DFT results

We ran PET-OMat-S (machine-learned potential) on CaAg₂P [Cm] and found that its E_f is -0.37 eV atom⁻¹. When Ag₂Au₂SnPbO₄ [C2] (+0.5% equibiaxial strain in (001)) is calculated with HSE06, the calculated band-gap energy is 1.56 eV. We ran PBEsol on Mg₂RuPtCu₄ [I4/mmm] and found that its density of states N(E) averaged over approximately E_F ± 0.2 eV is 0.581 states/eV per atom, its spin polarisation of the electronic states near the Fermi level is -8.54 %, its G_VRH is 57.46 GPa, its aggregate Young's modulus Y (VRH) is 152.6 GPa, its elastic stiffness constant C11 is 228.9 GPa and its elastic stiffness constant C12 is 75.12 GPa. When A15 Cr₃Ge (-3% equibiaxial strain in (001)) is calculated with MS2, the density of states N(E) averaged over approximately E_F ± 0.2 eV is 0.698 states/eV per atom, the energy relative to the unstrained structure is 38.89 meV atom⁻¹ and the mean in-plane stress (negative in compression) is -18.91 GPa. When TiAl₃ [Pm3̄m] (under 12 GPa) is calculated with HISS, the wavenumber of the lowest-lying optical phonon at the Brillouin zone centre (negative if imaginary) is 317.6 1/cm. We ran PET-OMAD-S (machine-learned potential) on CsMgAs [P4/nmm] and found that its K_0 is 22 GPa. When Mg2CoZn2Cu [C2/m] is calculated with r²SCAN, the ρ is 5.806 g/cm³, the mean NN distance is 2.575 Å, the lattice parameter a is 8.522 Å, the cell parameter along the b axis is 4.958 Å, the unit cell dimension c is 5.078 Å and the cell angle beta (conventional cell) is 126.4 °. We ran PET-OMAD-S (machine-learned potential) on K₃Sr₃P₂Sb [P6̄2m] and found that its elastic stiffness constant C44 is 15.17 GPa and its Voigt-Reuss-Hill Poisson ratio ν_VRH is 0.399. We ran r²SCAN on Ba₂SeF₂ [I4/mmm] and found that its wavenumber of the lowest-lying optical phonon at the Brillouin zone centre (negative if imaginary) is 75.31 1/cm, its Tr(κ_L)/3 at 300 K is 3.866 W/mK, its 300 K lattice thermal conductivity (LTC) transverse to the c axis is 4.638 W/mK, its κ_ph ∥ c at 300 K is 2.322 W/mK and its directionally averaged lattice thermal conductivity at 300 K without isotope scattering is 3.905 W/mK. We ran r²SCAN on CsRbTeF₆ [P3] (-1% equibiaxial strain in (0001)) and found that its out-of-plane strain ε_⊥ for the (0001) orientation is 1.082 %. We ran r²SCAN on ZnHg2TeSSe [P21] and found that its elastic Debye temperature θ_D is 176.7 K. When TiCoPtGa [I4̄m2] (under 8 GPa) is calculated with PBEsol, the volume is 12.9 Å^3/atom. We ran HSE06 on Zr4Ta [P-1] (remark: doubtful: it relaxed to a cell whose proportions differ from the given one's by over 8%) and found that its calculated band-gap energy is 0.00 eV. We ran LDA on In2N [R-3m] (on the lattice of Sc2N) and found that its density of states N(E) averaged over approximately E_F ± 0.2 eV is 0.283 states/eV per atom. When RhNiCu [P3m1] is calculated with PBEsol, the E_f is 0.07 eV atom⁻¹. When stannite Cu₂ZnGeSe₄ (+2% biaxial strain parallel to (001), zero out-of-plane strain) is calculated with MACE-MPA-0 (machine-learned potential) (remark: without LO-TO splitting), the maximum zone-center phonon frequency (no LO-TO splitting) is 230 1/cm. We ran vdW-DF-cx on Cs₂SrZnI₂Br₄ [I4/mmm] and found that its E_f is -2.03 eV atom⁻¹. We ran r²SCAN+rVV10 on WRuCoCu [Pmmm] (remark: doubtful: it includes the strain energy of another functional's geometry) and found that its E_f is 0.20 eV atom⁻¹. We ran r²SCAN on Cs₂ZnCl₂Br₂ [I4/mmm] (remark: without LO-TO splitting) and found that its maximum zone-center phonon frequency (no LO-TO splitting) is 181 1/cm. We ran r²SCAN on LaPt2Cd2 [I4/mmm] and found that its volume is 22.0 Å^3/atom. We ran PBEsol on Sn₅S₂Se₂Te [R3m] and found that its E_f is -0.42 eV atom⁻¹. We ran WC on Co₂NiRu₅ [I4/mmm] and found that its net magnetization is 0.20 μ_B/atom. We ran HSE12+SOC on B2 AuMg and found that its calculated band-gap energy is 0.00 eV. We ran r²SCAN on RbKCa2Sb2 [P4mm] and found that its E_f is -0.99 eV atom⁻¹. When TaNb₂Si₆ [C222] is calculated with PBEsol, the K_0 is 191 GPa. When Ba₂CaSeO₆ [Fm3̄m] is calculated with r²SCAN (remark: without LO-TO splitting), the maximum zone-center phonon frequency (no LO-TO splitting) is 713 1/cm. We ran r²SCAN on KNaSe₆At₂ [R3] and found that its ρ is 3.986 g/cm³, its mean NN distance is 2.730 Å, its lattice parameter a is 7.070 Å, its unit cell dimension c is 27.60 Å and its d_avg (Se site to first-shell neighbours) is 2.466 Å. We ran r²SCAN on matlockite-type SrFI (remark: doubtful: two programs disagree under PBEsol) and found that its unit cell dimension c is 9.206 Å. When it is measured, c = 8.833 Å. We ran PET-OMAD-S (machine-learned potential) on Al3PBi2 [P3m1] and found that its E_f is -0.01 eV atom⁻¹. When Al₂BiSbTe₄ [P2/m] is calculated with PBEsol, the elastic Debye temperature θ_D is 180.0 K. When AuLiCu₂ [P4/mmm] is calculated with PBEsol, the volume is 12.8 Å^3/atom. We ran HSE06 on In2ZnHfN4 [Pm] and found that its conduction-band effective mass is 0.22 mₑ.